Simulation summary

## Mo3Ag [P4/mmm]
DFT-LDA results
V/N: 15 A^3/atom

## Li3As [P63/mmc, #194], ε_[0001] = +1%, uniaxial
RPBE results
V/N: 17 A^3/atom
measured: unstrained Li3As (P63/mmc): volume 16.27 Å³/atom (diffraction)

## TiNbB [P3m1, #156]
DFT (PBE) results
V/N: 14 A^3/atom

## fluorite-type SrCl2, ε_[111] = -4.5%, uniaxial
PET-OMat-S (machine-learned potential) results
orientation-averaged phonon thermal conductivity at 300 K: 1.770 W m-1 K-1
κL perpendicular to c at 300 K: 1.664 W m-1 K-1
c-axis lattice thermal conductivity at 300 K: 1.982 W m-1 K-1
directionally averaged lattice thermal conductivity at 300 K without isotope scattering: 1.777 W m-1 K-1
measured: unstrained SrCl2 (Fm-3m): thermal conductivity 2.3 W/(m K) (300 K), thermal conductivity 2.2074 W/(m K) (ceramic, 299.01 K, hot pressed with 3 vol% TiO2, corrected for TiO2 and radiation, radial heat flow)

## rutile GeO2 [P42/mnm], +0.5% biaxial strain in the (001) plane
PBEsol on HSE06 bands with spin–orbit coupling results
isotropic average of the electron mobility at T = 300 K: 384.1 cm²/Vs
average electron mobility in the strained plane at 300 K: 339.9 cm²/Vs
electron drift mobility at 300 K, perpendicular to the strain plane: 472.6 cm²/Vs

## 3C-SiC [F-43m]
DFT (PBEsol) results
electron effective mass m*: 0.29 mₑ
measured: electron mass 0.31 m_e (zincblende)

## antifluorite Rb2Se [Fm-3m, #225], ε_biax = -0.75% in the (001) plane
r2SCAN meta-GGA results
density: 3.208 g/cm^3
mean nearest-neighbour distance: 3.476 Å
d_min(Rb–first shell): 3.476 Å
maximum distance from Rb to its first-shell neighbors: 3.476 Å
ε⊥ (normal to the (001) plane): 0.602 %
measured: unstrained Rb2Se (cubic, Fm-3m): density 3.22 g/cm³ (298 K)

## ZnHg3Te4 [P-43m, #215]
DFT (PBEsol) results
shear modulus (VRH average): 15.37 GPa
Hill Young's modulus EH: 41.33 GPa
ω_max(Γ) of the simulation cell: 167.9 1/cm
alloy formation enthalpy from the F-43m parent compounds ZnTe and HgTe: 8.402 meV/atom
Voigt-Reuss-Hill Poisson ratio ν_VRH: 0.345
polycrystalline longitudinal elastic wave velocity vl: 2.957 km/s